First-principles data

We ran DFT-r2SCAN on V4W3Al (Im-3m) and found that its volume per atom is 14 Å^3/atom.

We ran DFT-HSE06 on LuGaO3 (P63cm) and found that its volume per atom is 12 Å^3/atom.

We ran r2SCANh on hexagonal Cd2 O8 Ti3 (P63mc) and found that its volume per atom is 12 Å^3/atom.

Experiment gives LaTe2 (P4/nmm) a volume of 31.74 Å³/atom (diffraction). We ran DFT-r2SCAN on orthorhombic lanthanum ditelluride (Pma2) and found that its volume per atom is 33 Å^3/atom.

We ran r2SCAN+rVV10 on rhombohedral Cd1 S1 Te1 Zn1 (R3m) and found that its volume per atom is 27 Å^3/atom.

When Ta5Ga2As (Fmmm) is calculated with r2SCAN+rVV10, the volume per atom is 16 Å^3/atom.

We ran DFT-PBEsol on tetragonal Mo1 Sc2 (P4/nmm) and found that its volume per atom is 20 Å^3/atom.

When Ba2Zn2Sb2O (P63/mmc) is calculated with DFT-r2SCAN, the volume per atom is 27 Å^3/atom.

We ran DFT-r2SCAN on Ag2CuAsSe4 (I-4) and found that its volume per atom is 24 Å^3/atom.

When rhombohedral N1 O1 Ti3 (R3c) is calculated with DFT-r2SCAN, the volume per atom is 11 Å^3/atom.

When trigonal Co1 Te2 Tl1 (P-3m1) is calculated with r2SCAN+rVV10, the volume per atom is 25 Å^3/atom.

We ran DFT-r2SCAN on tetragonal ordered Mg0.75Zn0.25Se (I-42m) and found that its volume per atom is 25 Å^3/atom.

When trigonal Bi2 Te1 (P-3m1) is calculated with optB86b-vdW, the volume per atom is 35 Å^3/atom.

We ran DFT-r2SCAN on monoclinic Ba2 Ca1 N2 Sn2 (P21/m) and found that its volume per atom is 27 Å^3/atom.

We ran DFT-r2SCAN on GdFe5Si3 (P4/mmm) and found that its volume per atom is 14 Å^3/atom.

We ran DFT-r2SCAN on Ca2ZnGa7 (C2) and found that its volume per atom is 19 Å^3/atom.

Experimentally, Sb2Te3 (R-3m) has a volume of 31.97 Å³/atom (302 K, diffraction). We ran HSE06+D3 on rhombohedral antimony tritelluride (R-3m) and found that its volume per atom is 30 Å^3/atom.

Experiment gives B2 Co3 Gd1 (P6/mmm) a volume of 11.15 Å³/atom (diffraction). We ran DFT-r2SCAN on hexagonal B2 Co3 Gd1 (P6/mmm) and found that its volume per atom is 11 Å^3/atom.

When orthorhombic C1 Pd1 Zr3 (Cmcm) is calculated with DFT-HSE06, the volume per atom is 18 Å^3/atom.

Experiment gives CdO (Fm-3m) a volume of 12.94 Å³/atom (diffraction). When CdO (Pm-3m) is calculated with DFT-r2SCAN, the volume per atom is 12 Å^3/atom.

We ran r2SCAN+U on hexagonal Cs3 F8 V1 (P63mc) and found that its volume per atom is 21 Å^3/atom.

We ran DFT-r2SCAN on rhombohedral B2 Mg1 O6 Ra2 (R-3m) and found that its volume per atom is 13 Å^3/atom.

In the lab, ZnTe (F-43m) shows a volume of 28.08 Å³/atom (diffraction). When ZnTe (F-43m) is calculated with LAK, the volume per atom is 30 Å^3/atom.

When monoclinic O4 Zn2 Zr1 (C2/m) is calculated with DFT-r2SCAN, the volume per atom is 13 Å^3/atom.